{"compound": "HfIrGe", "space_group": "Pnma", "observed": "a = 6.49, b = 4.014, c = 7.52 Å (polycrystal, 295 K, powder XRD, on the paper's own axes)", "method": "r2SCAN", "lattice constant a [angstrom]": 6.514, "lattice constant b [angstrom]": 4.022, "unit-cell parameter c [angstrom]": 7.527, "density [g/cm³]": 14.93, "average nearest-neighbour interatomic distance [angstrom]": 2.594, "shortest interatomic distance d_min [angstrom]": 2.491}
{"compound": "CoSn", "system": "(10-10)-oriented slab, about 10 Å thick, with Si for the outermost Sn", "method": "HSE06", "density of states within about 0.2 eV of the Fermi energy [states/eV per atom]": 0.277, "spin polarisation near the Fermi level [%]": 22.07, "max. atomic spin moment ms [μB]": 1.405}
{"compound": "TiPt2Cu (1 0 0)", "space_group": "I4/mmm", "system": "7.8 Å film", "method": "r2SCAN", "density of states within about 0.2 eV of the Fermi energy [states/eV per atom]": 1.014}
{"compound": "ordered Cd0.5Hg0.5S", "space_group": "Pmc21", "method": "HSE06", "lattice constant a [angstrom]": 4.183, "lattice constant b [angstrom]": 7.230, "unit-cell parameter c [angstrom]": 6.808, "density [g/cm³]": 6.083, "average nearest-neighbour interatomic distance [angstrom]": 2.551, "shortest interatomic distance d_min [angstrom]": 2.547}
{"compound": "ordered Zr0.5Ti0.5N (0 1 0)", "space_group": "C2/m", "system": "6.2 Å film", "method": "PBEsol", "density of states within about 0.2 eV of the Fermi energy [states/eV per atom]": 0.471}
{"compound": "Mn2NiGe", "space_group": "P4/mmm", "system": "H_i (q = 0) defect, 32-atom cell, from the pure elements", "method": "r2SCAN+rVV10", "formation enthalpy [eV]": -0.08}
{"compound": "Cd2HgS2Se (1 0 0)", "space_group": "Cmc21", "system": "12.6 Å film", "method": "PBEsol", "surface energy σ [J/m²]": 0.37}
{"compound": "A15 V3Pt", "space_group": "Pm-3n", "method": "TM", "density of states within about 0.4 eV of the Fermi energy [states/eV per atom]": 1.221}
{"compound": "ordered Zn0.6Cd0.2Hg0.2Se0.2Te0.8", "space_group": "Pm", "method": "PET-OMat-S (machine-learned potential)", "bulk modulus B0 [GPa]": 40}
{"compound": "AgZnVO4 (1 0 0)", "space_group": "I-4", "system": "5.1 Å film", "method": "r2SCAN", "conduction band minimum below the vacuum level [eV]": 4.33}
{"compound": "ordered Ga0.25Al0.75N", "space_group": "P-4m2", "system": "Vac_Al (q = 0) defect (site 2 of 2), 32-atom cell", "observed": "Ga0.25Al0.75N (alloy, P63mc): band gap 5.2 eV (film, doped, 295 K, photoluminescence)", "method": "TM", "calculated max. energy gap near EF [eV]": 1.214, "calculated electronic gap between occupied and empty levels [eV]": 0.643}
{"compound": "ordered W0.375Mo0.625", "space_group": "Im-3m", "system": "Pb_Mo defect (next to 8 Mo), 1 in 20", "method": "BEEF-vdW", "remark": "doubtful: it includes the strain energy of another functional's geometry", "ΔE_sub [eV]": 2.44}
{"compound": "ordered Zr0.5Ti0.5Te2", "space_group": "P2/m", "system": "Ge_Te defect (next to 1 Ti and 2 Zr), 1 in 16", "method": "LDA", "remark": "doubtful: it includes the strain energy of another functional's geometry", "ΔE_sub [eV]": 1.92}
{"compound": "Ca4PdAg", "space_group": "P4/mcc", "system": "Zn_Pd defect, 1 in 4", "method": "MS1", "density of states within about 0.4 eV of the Fermi energy [states/eV per atom]": 0.671}
{"compound": "SrPb3S4", "space_group": "Cmmm", "system": "Sb_S defect (next to 5 Pb and 1 Sr), 1 in 16", "method": "r2SCAN", "lattice constant a [angstrom]": 8.498, "lattice constant b [angstrom]": 12.11, "unit-cell parameter c [angstrom]": 4.261, "average bond length at the dopant site (6 nearest neighbors) [angstrom]": 3.101, "relative change in mean atomic volume [%]": 1.648}
{"compound": "TaV2W2Si10", "space_group": "I4/mmm", "method": "PBEsol", "density of states within about 0.4 eV of the Fermi energy [states/eV per atom]": 0.286, "modulus of rigidity (Hill average) [GPa]": 172.6, "Hill-averaged Young's modulus [GPa]": 404.4, "elastic tensor component C11 [GPa]": 340.2, "elastic tensor component C12 [GPa]": 146.8, "elastic tensor component C13 [GPa]": 99.42}
{"compound": "copper indium ditelluride", "space_group": "Pmn21", "system": "Mg_Cu defect, 1 in 8", "observed": "CuInTe2 (I-42d): band gap 0.97 eV (single crystal, 300 K, direct, n-type, In-annealed, optical absorption)", "method": "HSE06", "calculated max. energy gap near EF [eV]": 0.397, "calculated electronic gap between occupied and empty levels [eV]": 0.000}
{"compound": "PtCu3Zn4", "space_group": "Pmma", "system": "neutral Zn-on-Pt antisite, 32-atom cell, from the pure elements", "method": "HSE06", "remark": "doubtful: it includes the strain energy of another functional's geometry", "formation enthalpy [eV]": 1.37}
{"compound": "Ru9Ir5", "space_group": "P3m1", "method": "PBEsol", "bulk modulus B0 [GPa]": 363}
{"compound": "In4AlN5", "space_group": "Cm", "method": "r2SCAN+D3(BJ)", "mean atomic volume [Å³ per atom]": 14.3}
{"compound": "1T-vanadium(IV) selenide", "space_group": "P-3m1", "system": "Sb_Se defect, 1 in 18", "method": "PET-OMat-S (machine-learned potential)", "remark": "doubtful: it includes the strain energy of another functional's geometry", "ΔE_sub [eV]": 1.35}
{"compound": "Ba2MgCd", "space_group": "P4/mmm", "method": "PBEsol", "mean atomic volume [Å³ per atom]": 37.2}
{"compound": "La3Ag3In (0 1 0)", "space_group": "P-1", "system": "11.2 Å film", "method": "PBEsol", "density of states within about 0.2 eV of the Fermi energy [states/eV per atom]": 1.202}
{"compound": "nickel monogermanide", "space_group": "P4/nmm", "system": "Fe_Ni defect, 1 in 16", "method": "PBEsol", "density of states within about 0.4 eV of the Fermi energy [states/eV per atom]": 0.303}
{"compound": "Ag2In4BiSbTe4", "space_group": "C222", "method": "r2SCAN", "Debye temperature from elastic wave velocities [K]": 163.8}
{"compound": "Bi6TeO12", "space_group": "R-3", "system": "P_O defect (next to 1 Te), 1 in 24", "method": "r2SCAN+D3(BJ)-ATM", "ΔE_sub [eV]": 4.84}
{"compound": "Ca2Au8Sn", "space_group": "P-1", "system": "Vac_Au (q = 0) defect (next to 4 Au and 2 Sn), 33-atom cell", "method": "r2SCAN", "density of states within about 0.4 eV of the Fermi energy [states/eV per atom]": 0.318}
{"compound": "In2Cu2Sn (0 0 1)", "space_group": "C2/c", "system": "8.6 Å film", "method": "PBEsol", "work function [eV]": 4.12}
{"compound": "Sn2Sb2Te5", "space_group": "Cm", "system": "neutral Sb vacancy (site 2 of 2), 36-atom cell", "method": "PBEsol", "mean outward relaxation of the nearest neighbours around the defect [angstrom]": 0.054, "displacement d_max of the most displaced host atom [angstrom]": 0.507}
{"compound": "La2Co3PtAs4", "space_group": "P-4m2", "system": "Co_As (q = 0) defect (site 2 of 3), 30-atom cell", "method": "PBEsol", "mean outward relaxation of the nearest neighbours around the defect [angstrom]": -0.028, "displacement d_max of the most displaced host atom [angstrom]": 0.087}
{"compound": "AlN", "space_group": "P42/mnm", "system": "Sc substituting for Al, 1 in 32", "method": "BEEF-vdW", "ΔE_sub [eV]": 0.03}
{"compound": "CaAu2Al", "space_group": "R-3m", "method": "HSE06", "remark": "doubtful: it includes the strain energy of another functional's geometry", "E_f [eV per atom]": -0.62}